triclinic tetrasodium orthosilicate (P-1, no. 2) by HSE → volume 13 Å³/atom; vs measured: volume = 12.71 Å³/atom (diffraction)
Cu3Si (P63/mmc) by r²SCAN → volume 12 Å³/atom
monoclinic SrSn3S4 (Pm, no. 6) by HSE → volume 25 Å³/atom
α-quartz-type gallium orthoarsenate by r²SCAN → volume 14 Å³/atom; vs measured: volume = 13.61 Å³/atom (173 K, diffraction)
alpha-BaCaAlF7 by r²SCAN → volume 13 Å³/atom; vs measured: volume = 13.59 Å³/atom (293 K, diffraction)
orthorhombic Gd4Mo4O11 (Pbam, no. 55) by r²SCAN → volume 13 Å³/atom; vs measured: volume = 12.93 Å³/atom (293 K, diffraction)
V6GeSi (Pm-3) by r²SCAN → volume 13 Å³/atom
orthorhombic RhBe2 (Fddd, no. 70) by r²SCAN → volume 10 Å³/atom
cubic barium zinc tungstate (Fm-3m, no. 225) by r2SCAN0 → volume 13 Å³/atom; vs measured: volume = 13.37 Å³/atom (diffraction)
orthorhombic Ca2ZnN (Cmcm, no. 63) by r²SCAN → volume 20 Å³/atom
monoclinic Ta2NiAs (P2_1/m, no. 11) by GGA-PBEsol → volume 15 Å³/atom
monoclinic SrRhCd (P2_1/c, no. 14) by r²SCAN → volume 24 Å³/atom
YZnGe (P63/mmc) by rev-vdW-DF2 → volume 20 Å³/atom
tetragonal ordered Ta0.5Nb0.5O2 (I4_1/a, no. 88) by HSE → volume 12 Å³/atom
cubic zirconium dodecaboride (Fm-3m, no. 225) by r²SCAN → volume 8 Å³/atom; vs measured: volume = 7.81 Å³/atom (140 K, diffraction)
orthorhombic V4AlSn (Cmmm, no. 65) by LDA → volume 14 Å³/atom
Sr2VO(PO4)2 (Cc) by r2SCAN+U → volume 12 Å³/atom
cubic ordered Mg0.75Zn0.25S (P-43m, no. 215) by HSE → volume 22 Å³/atom
tetragonal Ti3Te2 (I4/mmm, no. 139) by r2SCAN+rVV10 → volume 22 Å³/atom
rhombohedral La6Rh3Pd (R3, no. 146) by r²SCAN → volume 27 Å³/atom
orthorhombic Zn2(AsO4)(OH) (Pnnm, no. 58) by r2SCANh → volume 12 Å³/atom; vs measured: volume = 11.88 Å³/atom (diffraction)
orthorhombic Sc2ZrO5 (Pnma, no. 62) by r²SCAN → volume 10 Å³/atom
SrMg2UN4 (I4/mmm) by r²SCAN → volume 14 Å³/atom
Ge2Te3 (R-3m) by vdW-DF-cx → volume 27 Å³/atom
monoclinic scandium disilicate (P2_1/c, no. 14) by r²SCAN → volume 11 Å³/atom; vs measured: Sc2Si2O7 (C2/m): volume = 11.47 Å³/atom (diffraction)
NdBi2 (Cmcm), no spin by r2SCAN+rVV10 → volume 31 Å³/atom
orthorhombic Y3Pd (Pnma, no. 62) by r²SCAN → volume 28 Å³/atom
tetragonal CuMg2GaS4 (I-42m, no. 121) by r²SCAN → volume 21 Å³/atom
cubic NaSr4B3N6 (Im-3m, no. 229) by r²SCAN → volume 15 Å³/atom; vs measured: volume = 15.48 Å³/atom (diffraction)
orthorhombic Sc7Si2Te2 (Imm2, no. 44) by r2SCAN+rVV10 → volume 22 Å³/atom
elpasolite Rb2KGaF6 by r²SCAN → volume 17 Å³/atom
zinc-blende ZnS (F-43m, no. 216) by HSE → volume 20 Å³/atom; vs measured: volume = 19.09 Å³/atom (diffraction)